the BiCaRh(110) surface (Pnma) (7.9 Å film) was studied in HSEsol, where its work function equals 3.57 eV.

Within SOGGA, CsKPb2Bi2 (Cm) is found to have a density of states within about 0.4 eV of the Fermi level of 0.175 states/eV per atom.

The (110) surface of Ti3Cu2 (I4/mmm) (6.5 Å film) was studied in r²SCAN, where its mean distance to the nearest neighbour equals 2.561 Å, its distance between the film's outermost nuclei equals 4.300 Å and its shortest distance between two atoms equals 2.511 Å.

Within GGA-PBEsol, Au_{Ni} in Ga4NiPd3 (R3) (1 in 4) is found to have a density of states within about 0.4 eV of the Fermi level of 0.261 states/eV per atom.

Within HSE06, neutral V_{Ga} (site 1 of 3) in AuGa4La2Rh3 (P-4m2) (30-atom cell) is found to have a density of states within about 0.4 eV of the Fermi level of 0.507 states/eV per atom.

The (110) surface of Nb4Mn5Al (P4/mmm) (4.3 Å film) was studied in GGA-PBEsol, where its magnetic moment equals 0.64 μB per atom.

Within r²SCAN, ordered Ga2GeSe0.5S0.5 (I-4) is found to have a hole mass (harmonic mean over directions) of 0.213 m_e, a shear modulus (Hill average) of 36.86 GPa, a Young's modulus (Hill average) of 92.83 GPa, a highest zone-centre vibration of the computed cell of 302.8 cm⁻¹, a Poisson's ratio (Hill average) of 0.259 and a longitudinal speed of sound in a polycrystal of 4.846 km/s.

Ni5Pd (P-62m) was studied in HSE06, where its magnetic moment equals 0.74 μB per atom.

Within r²SCAN+rVV10, the Ag2Cu4Ni(100) surface (I4mm) (4.1 Å film) (remark: doubtful) is found to have a density of states within about 0.2 eV of the Fermi level of 0.408 states/eV per atom and a spin polarisation near the Fermi level of -14.69 %.

Within r²SCAN, neutral H_{i} in AgPt5Si (P4/mmm) (28-atom cell) is found to have a density of states within about 0.4 eV of the Fermi level of 0.640 states/eV per atom.

Within GGA-PBEsol, C3Hf2NTi2 (R-3m) (remark: without LO-TO splitting) is found to have a highest zone-center phonon of 709 cm⁻¹.

The (110) surface of PdAu2Sn2Sb2 (C2/m) (7.9 Å film) was studied in AM05, where its work function equals 4.32 eV.

Within GGA-PBEsol, Sb_{In} in CsCl-type InPd (1 in 16) (remark: doubtful) is found to have a substitution energy of 0.62 eV.

Neutral Se_{i} in ordered HgSe0.5Te0.5 (R3m) (32-atom cell) was studied in r²SCAN, where its largest shift of a host atom equals 1.335 Å.

Within HSE06, neutral V_{Y} (14-fold site) in Co4GaY4 (C2/m) (27-atom cell) is found to have a density of states within about 0.4 eV of the Fermi level of 0.460 states/eV per atom, a spin polarisation near the Fermi level of 4.47 %, a net spin moment of the cell of 12.13 μB and a largest spin moment on one atom of 1.726 μB.

MgSe6Zn5 (P-62m) was studied in SevenNet-0 (machine-learned potential) (remark: doubtful: it relaxed to a cell whose proportions differ from the given one's by over 8%), where its volume equals 23.1 Å³ per atom.

Within GGA-PBEsol, Hf3NiRu2 (P4/mmm) is found to have a bulk modulus of 193 GPa.

Within GGA-PBEsol, the AlAuCaSr(110) surface (Amm2) (7.8 Å film) is found to have a work function of 3.16 eV.

Within r²SCAN, the Co3Ni2Rh(11-20) surface (P3m1) (5.1 Å film) is found to have a surface energy of 2.39 J/m².

Within PET-OMat-S (machine-learned potential), Ga substituting for In (site 1 of 3) in ScInN2 (Pm) (1 in 6) is found to have a substitution energy of -0.36 eV.

Within r²SCAN-L, Hf5Ge3 (P63/mcm) is found to have a density of states within about 0.4 eV of the Fermi level of 0.496 states/eV per atom.

As measured, Bi2Se3 (R-3m) has a band gap of 0.2 eV (trigonal layered, optical measurement). Within mTASK, rhombohedral bismuth selenide is found to have a calculated widest gap near the Fermi level of 1.323 eV and a calculated gap between filled and empty levels of 1.323 eV.

Within HISS, the CuNaTe3Zr(100) surface (Pnma) (14.7 Å film) is found to have a calculated band gap of 0.76 eV.

Within r²SCAN+SOC, a sheet of Zr4Se3Te5 (Pm) (2 layers) is found to have a density of states within about 0.2 eV of the Fermi level of 0.128 states/eV per atom.